Simulation summary

Compound, Space group, System, Functional, Remark, Total magnetic moment per atom [μB per atom], expt.
MgZnV2F10, C2, -, optB88-vdW, -, 0.29, -
AgFeO2, R-3m, -, PBE, -, 0.26, -
L12 Pt₃Ni, -, "(110) biaxial strain, ε = -1.2%", PBE+rVV10L, -, 0.00, -
Ni₂IrFe, P3̄m1, using the FeCoNi₂ cell parameters, PBE, -, 1.01, -
SnRuPb₂O₆, P4/mmm, -, PW91, -, 0.13, -
Co₂OF₂, C2/m, -, rev-vdW-DF2, -, 1.20, -
MnBi, P63/mmc, -0.75% biaxial strain in the (11-20) plane, LDA, -, 1.51, "MnBi (P63/mmc): net moment 2.05 μB/atom (at 5 K, by magnetometry, on a single crystal)"
Fe₄WTa, P3̄m1, -, PBE, -, 0.53, -
PbAgPtMn, P4/nmm, -, PBEsol, -, 1.04, -
Tl₂V₃La₃C₂, P4̄m2, -, r2SCAN, -, 0.62, -
VTaO₄, P4̄2₁m, FM spin arrangement, r2SCAN+rVV10, -, 0.33, -
CoZnTi2O6, P1, -, r2SCAN, -, 0.30, -
Cr₃PO₇, R3m, -, r2SCAN, -, 0.82, -
NiCo₂FeB₂, Cm, -, PBE, doubtful, 0.75, -
In6Cr2SnO8, Immm, -, r2SCAN, -, 0.47, -
Sc3FeC4, Immm, -, PBEsol, -, 0.07, -
Ni₃Co₂Fe, C2/m, 20 GPa, PBEsol, -, 1.27, -
VWSe₂Te₂, P6̄m2, -, rev-vdW-DF2, -, 0.15, -
Ni₆CoMn, P4/mmm, -, PBE, -, 1.12, -
TlNi₂PbF₉, C2/c, -, PBE+U, -, 0.00, -
VZr₃N, Cmcm, -, optB88-vdW, -, 0.42, -
FePt₃, P4/mmm, -, PBEsol, -, 0.00, "FePt3 (disordered fcc, Fm-3m): saturation moment per atom 1 μB (disordered by cold working, low temperature)"
Os₂LiK₂O₆, R3̄, uniaxially strained by -2.4% along [0001], PBE, -, 0.09, -
V₂Mo₂S₇Se, Pm, uniaxially strained by -1% along [001], PBE+D3(BJ), -, 0.12, -